First-principles data

Q: What does AM05 give for RbVCl6 in R-3?
A: The V/N is 29.8 Å³/atom.

Task: estimate the MACE-MPA-0+D3(BJ) (machine-learned potential) result for IrRh2P3I5Cl in Cm.
Answer: V/N 25.1 Å³/atom

Task: estimate the HSE06 result for chalcopyrite ZnGeSb2 (biaxial ε∥ = +3%, (001) plane).
Answer: V/N 29.5 Å³/atom

In experiments on unstrained VNi3 (I4/mmm), the volume is 11.31 Å³/atom (diffraction).
Q: What does HSE06 give for D022 VNi3 (biaxial ε∥ = -0.75%, (001) plane)?
A: The V/N is 10.7 Å³/atom.

Q: What does r2SCAN give for ZnAlAsS in R3m?
A: The V/N is 21.3 Å³/atom.

Task: estimate the HSE06 result for CoPd3 in P4/mmm.
Answer: V/N 14.6 Å³/atom

Task: estimate the PBEsol result for yttrium oxytelluride in I4/mmm (biaxial ε∥ = -0.8%, (110) plane).
Answer: V/N 18.4 Å³/atom

Q: What does WC give for KNaLiVSe4 in I-4?
A: The V/N is 26.9 Å³/atom.

Measurements on SiO2 (P3121) at ambient pressure find a volume of 12.58 Å³/atom (diffraction).
Task: estimate the PBEsol result for silicon(IV) oxide in R32 (at 20 GPa).
Answer: V/N 11.8 Å³/atom

As measured, AlCl3 (C2/m) at ambient pressure has a volume of 22.09 Å³/atom (diffraction).
Q: What does LDA give for aluminium trichloride in R-3 (at 1.5 GPa)?
A: The V/N is 19.7 Å³/atom.

Q: What does PBEsol give for MgHgTe2 in Pmn21?
A: The V/N is 31.2 Å³/atom.

Experiment gives CuS (P63/mmc) a volume of 17.01 Å³/atom (diffraction).
Task: estimate the HSE06+D3(BJ) result for copper(II) sulphide in Pmmn.
Answer: V/N 15.7 Å³/atom

Q: What does r2SCAN+D4 give for Sr2BiSbO6 in R-3?
A: The V/N is 14.7 Å³/atom.

In experiments on Pt2Si (I4/mmm), the volume is 15.49 Å³/atom (diffraction).
Q: What does TM give for diplatinum silicide in Fm-3m?
A: The V/N is 15.2 Å³/atom.

Q: What does r2SCAN+SOC give for Sn2Bi2Te5 in Cm?
A: The V/N is 35.4 Å³/atom.

Task: estimate the LDA result for BaMgBiH in P3m1.
Answer: V/N 24.7 Å³/atom